Simulation summary

[GW (G₀W₀@PBE)] LT-TiPtGe, uniaxial strain ε = +0.8% along [001]: calculated minimum vertical band gap = 2.105 eV
[PET-OMat-S+D3(BJ) (machine-learned potential)] thortveitite (Sc2Si2O7) (space group C2/m): volume = 11.6 Å³/atom [measured: volume 11.47 Å³/atom (diffraction)]